PBE+D3(BJ) gives ordered Sb2Se1.5Te1.5 [P-1] (-1% biaxial strain in the (001) plane) (remark: doubtful: it relaxed to a cell whose proportions differ from the given one's by over 8%) a computed minimum direct band gap of 0.158 eV. r²SCAN+D3(BJ) predicts that willemite-II trisilicon tetranitride has a computed minimum direct band gap of 4.870 eV. When Si3N4 (γ, spinel, Fd-3m) is measured, the band gap is 5.05 eV (direct). GW (G0W0@PBE) predicts that cubic perovskite barium titanium oxide (on the lattice of PbTiO3) has a computed minimum direct band gap of 3.215 eV. In the lab, unstrained BaTiO3 (Pm-3m) shows a band gap of 3.41 eV (thermal gap from high-temperature equilibrium conductivity (above 600 C), conductivity minimum vs PO2). HSE06 gives rhombohedral KNbO3 [R3m] a computed minimum direct band gap of 4.536 eV. HSE06 predicts that ordered W0.75Mo0.25Se2 [Pmm2] has a computed minimum direct band gap of 1.556 eV. HSE06@PBE predicts that HfSnS4 [P-3m1] (+1.6% uniaxial strain along [11-20], other dimensions held) has a computed minimum direct band gap of 2.619 eV. GW (G0W0@PBE) predicts that BHfN2Cl [I-4m2] has a computed minimum direct band gap of 4.482 eV. GLLB-SC predicts that ScNaF4 [R-3m] (+2.4% uniaxial strain along [0001], other dimensions held) has a computed minimum direct band gap of 10.55 eV. HSE06@PBE predicts that GaIn2BN4 [Cm] (at 4 GPa) has a computed minimum direct band gap of 1.382 eV. HSE06 gives a sheet of SnSSe a computed minimum direct band gap of 2.110 eV. optB88-vdW gives CuBiSCl2 [Cmcm] a computed minimum direct band gap of 0.599 eV. Measurements on it find an optical gap of 1.25 eV (at an unstated temperature, by diffuse reflectance, on a polycrystalline sample). LDA gives CdZnGa4O8 [F-43m] a computed minimum direct band gap of 2.018 eV. PBEsol+D3(BJ) gives NaLiSiH6 [F-43m] a computed minimum direct band gap of 1.895 eV. PBE gives LaBiGa2O6 [P4/mmm] (at 9 GPa) a computed minimum direct band gap of 2.954 eV. PBEsol predicts that ordered CdSe0.5Te0.5 [P3m1] has a computed minimum direct band gap of 0.156 eV. r²SCAN predicts that magnesium sulphide [P3m1] has a computed minimum direct band gap of 4.136 eV. GLLB-SC predicts that SnGeBi4S8 [C2/m] has a computed minimum direct band gap of 1.318 eV. PBE0 gives dicalcium germanate [P21/c] (on the lattice of Ca2SiO4) a computed minimum direct band gap of 6.709 eV. GLLB-SC gives AlN [P63/mmc] a computed minimum direct band gap of 4.537 eV. In experiments on AlN (F-43m), the smallest direct gap is 5.93 eV (film, spectroscopic ellipsometry). PBE0 predicts that 1T-HfSe2 [P-3m1] (-3% biaxial strain in the (0001) plane) (remark: doubtful: the step to a band edge, which was taken from another method's bands, may not hold here) has a computed minimum direct band gap of 2.371 eV. In the lab, unstrained HfSe2 (1T, P-3m1) shows a smallest direct gap of 2.02 eV (reflectivity). revPBE gives ScGaAl2N4 [Pm] (+1.5% biaxial strain in the (010) plane) a computed minimum direct band gap of 3.320 eV. WC gives Ba2HfPbO6 [P4/mmm] a computed minimum direct band gap of 0.742 eV. LDA predicts that CrCl6 [Im-3m] (on the lattice of MoCl6) (remark: doubtful: the gap is so narrow that the bands may be crossed or inverted) has a computed minimum direct band gap of 0.209 eV. HSE06@PBE gives magnesium aluminum oxide [R3m] (-1.5% biaxial strain in the (0001) plane, other dimensions held) a computed minimum direct band gap of 6.431 eV.